Task: estimate the B3LYP result for langasite-type Ga3O14Si2Sr3Ta.
Answer: ε_inf 3.08

Task: estimate the revPBE result for monoclinic Ga2S3 (#9).
Answer: a-axis length 11.663 Å, lattice parameter b 6.658 Å, c-axis lattice parameter 7.194 Å and β angle 121.12 deg
In the lab, it shows a = 11.121, b = 6.409, c = 7.012 Å (powder, synchrotron X-ray diffraction, on the paper's own axes).

Q: What does r2SCANh give for zinc-blende AlAs (at the r²SCAN equilibrium geometry)?
A: The computed Eg is 2.3 eV.
Measurements on it find a band gap of 2.16 eV (298 K).

Task: estimate the r2SCAN+rVV10 result for Ba3ClInS4 (#140).
Answer: computed Eg 3.3 eV

Task: estimate the r2SCANh result for Se5SnSr2 (#18).
Answer: computed minimum direct energy gap 1.97 eV

Task: estimate the RPBE result for zinc-blende GaP (#216).
Answer: bulk elastic modulus 71 GPa
Measurements on it find a bulk modulus of 91 GPa (zincblende).

Task: estimate the r2SCANh result for rock-salt LaS (#225).
Answer: aggregate shear modulus 41.9 GPa, isotropic Young's modulus 108 GPa, isotropic transverse contraction ratio 0.292, elastic constant C11 204 GPa, elastic constant C12 28.2 GPa and elastic constant C13 28.2 GPa

Task: estimate the HSE06 result for BLiO2 (#14).
Answer: computed minimum direct energy gap 7.10 eV
When it is measured, the optical gap is 7.56 eV (vacuum-UV transmission cutoff).

Task: estimate the HSE06+D3 result for GdFeO3-type O3TiY (remark: the highest of several in any direction).
Answer: LO phonon frequency at Γ 711 cm⁻¹

Task: estimate the HSE06+D3 result for Ca2ZnSi2O7 (P-421m).
Answer: computed Eg 6.0 eV

Task: estimate the HISS result for chalcopyrite CuGaS2 (I-42d) (on the r2SCAN structure).
Answer: computed minimum direct energy gap 2.73 eV
In the lab, it shows a band gap of 2.4 eV.

Q: What does MS2 give for Pd3Si (Pnma)?
A: The a-axis length is 5.757 Å, the lattice parameter b is 7.543 Å and the c-axis lattice parameter is 5.242 Å.
As measured, it has a = 5.735, b = 7.555, c = 5.26 Å (diffraction, on the paper's own axes).

Task: estimate the r2SCAN+D4 result for C15 ScIr2 (Fd-3m).
Answer: mean atomic volume 16 A^3/atom
Experiment gives it a volume of 16.53 Å³/atom (diffraction).

Q: What does HLE17 give for Sm2O3 (C2/m) (on the r2SCAN structure) (remark: 4f levels left out)?
A: The computed Eg is 4.5 eV.
Experimentally, Sm2O3 (B-form, C2/m) has an optical gap of 5.04 eV (film, 298 K, UV absorption edge).

Q: What does optB88-vdW give for NaInSe2 (R-3m)?
A: The computed Eg is 0.9 eV.

Task: estimate the HSEsol result for Si3U (#221).
Answer: mean atomic volume 16 A^3/atom
Experimentally, it has a volume of 16.36 Å³/atom (diffraction).

Task: estimate the rev-vdW-DF2 result for Mo4O15Y2 (#14).
Answer: mean atomic volume 16 A^3/atom
In the lab, it shows a volume of 15.79 Å³/atom (293 K, diffraction).

Q: What does revPBE+D3 give for BiErO9W2 (#62)?
A: The a-axis length is 32.029 Å, the lattice parameter b is 5.653 Å and the c-axis lattice parameter is 3.954 Å.
In experiments on it, a = 32.112, b = 5.64, c = 3.958 Å (293 K, diffraction, on the paper's own axes).

Q: What does G0W0@PBE give for KPb2Cl5 (P21/c) (on the r2SCAN+rVV10 structure) (remark: it relaxed far from the starting structure)?
A: The computed minimum direct energy gap is 5.48 eV.
As measured, it has a band gap of 4.79 eV (monoclinic).

Q: What does MS2 give for body-centered cubic W?
A: The a-axis length is 3.148 Å.
In the lab, it shows a = 3.165 Å (α, bcc, 298 K).

Q: What does PBEsol give for Li2O3Si (#36)?
A: The a-axis length is 9.376 Å, the lattice parameter b is 5.379 Å and the c-axis lattice parameter is 4.668 Å.
Experimentally, it has a = 9.394, b = 5.404, c = 4.649 Å (298 K, diffraction, on the paper's own axes).

Q: What does r²SCAN give for cotunnite (Cl2Pb) (#62)?
A: The computed minimum direct energy gap is 4.43 eV.
Experiment gives it a band gap of 4.86 eV (probably a direct gap, at an unstated temperature, from optical spectra, on microcrystals embedded in NaCl).

Q: What does BLYP give for perovskite CaCl3Cs?
A: The a-axis length is 5.550 Å.
In the lab, it shows a = 5.399 Å (cubic perovskite, 260 K, neutron powder diffraction).

Q: What does r2SCAN0 give for ISbSe (#62)?
A: The maximum Gamma-point phonon wavenumber with the LO-TO correction is 240 cm⁻¹.